Simulation summary

CrGa₄ [Immm] was studied in GGA-PBE (remark: not the ground state), where its average volume per atom equals 18.7 Å^3/atom. wurtzite ZnO [P63mc] (+1.5% uniaxial strain along [11-20]) was studied in GGA-PBEsol (remark: without LO-TO splitting), where its top zone-centre optical mode equals 526 cm⁻¹. In the lab, ZnO (P63mc) shows a highest zone-centre phonon of 552 cm⁻¹ (the silent B1 mode, at 10 K, by inelastic neutron scattering, on a single crystal). VTiCN [P4/mmm] (+3.6% shear strain between [001] and [110]) was studied in GGA-PBE, where its DOS within ~0.2 eV of E_F equals 0.562 states/eV per atom, its average Fermi velocity equals 4.648 10⁵ m/s, its elastic strain energy equals 7.391 meV/atom and its σ_shear equals 6.938 GPa. sinoite (Si₂N₂O) (+3% biaxial strain in the (010) plane) was studied in GGA-PBE, where its lattice parameter a equals 9.235 Å, its length of lattice vector b equals 5.466 Å, its c equals 5.045 Å, its density equals 2.613 g/cm^3, its average nearest-neighbour interatomic distance equals 1.697 Å and its minimum first-shell distance around O equals 1.658 Å. When Si2N2O (Cmc21) is measured, a = 8.891, b = 5.478, c = 4.83 Å (diffraction, on the paper's own axes). When unstrained Si2N2O (Cmc21) is measured, the density is 2.8 g/cm³ (theoretical (fully dense) density). Sr₂TiMoS₆ [I4/m] was studied in MACE-MPA-0 (machine-learned potential), where its Voigt–Reuss–Hill shear modulus equals 27.10 GPa, its Hill Young's modulus E_H equals 72.23 GPa, its elastic stiffness c11 equals 108.3 GPa, its elastic stiffness c12 equals 58.35 GPa, its elastic stiffness c13 equals 57.00 GPa and its elastic stiffness c33 equals 89.89 GPa. Within GGA-PBE, Rh [Fm-3m] is found to have a DOS within ~0.2 eV of E_F of 1.371 states/eV per atom, an average Fermi velocity of 5.853 10⁵ m/s, a Voigt–Reuss–Hill shear modulus of 157.3 GPa, a Hill Young's modulus E_H of 393.5 GPa, an elastic stiffness c11 of 422.9 GPa and an elastic stiffness c12 of 182.8 GPa. Experiment gives it a shear modulus of 149 GPa, a Young's modulus of 378 GPa (fcc, 293 K, dynamic), a C11 of 413 GPa (single crystal) and a C12 of 193.5 GPa (single crystal, 300 K). Pt₂CuIn [P4/mmm] was studied in GGA-PBEsol, where its lattice parameter a equals 4.008 Å, its c equals 3.779 Å, its density equals 15.55 g/cm^3 and its average nearest-neighbour interatomic distance equals 2.754 Å. Within r²SCAN, SnGeSiS₆ [Cc] (remark: doubtful) is found to have a hole effective mass (harmonic mean over directions) of 1.274 m₀. BiSbSe₃ [R3m] (-1.5% uniaxial strain along [11-20]) was studied in LDA, where its elastic strain energy equals 1.392 meV/atom and its uniaxial normal stress (compression negative) equals -1.117 GPa. In₂PSb [P3m1] was studied in revTPSS, where its average volume per atom equals 30.3 Å^3/atom. Within PET-OMat-S+D3(BJ) (machine-learned potential), ScGaIn2O6 [R3] is found to have an average volume per atom of 11.9 Å^3/atom. HgCuC2O6 [R-3] was studied in revPBE (remark: doubtful: it includes the strain energy of another functional's geometry), where its formation energy per atom equals -0.89 eV/atom. alpha-cristobalite SiO2 [P41212] was studied in PBE+D3(BJ), where its computed min. direct gap equals 6.712 eV. Measurements on SiO2 (P42/mnm) find an optical gap of 8.75 eV (single crystal, 290 K, optical absorption threshold). Cu2ScAlO4 [P2/m] was studied in GGA-PBE, where its low-frequency dielectric constant equals 12.5. NiIrCl₆ [C2] (-3% uniaxial strain along [100]) was studied in PBE+D3(BJ), where its lattice parameter a equals 5.787 Å, its length of lattice vector b equals 10.44 Å, its c equals 5.916 Å, its density equals 4.532 g/cm^3, its average nearest-neighbour interatomic distance equals 2.321 Å and its minimum first-shell distance around Cl equals 2.312 Å. WReTe₄ [P-6m2] (at 4 GPa) was studied in GGA-PBE, where its computed bandgap equals 0.00 eV.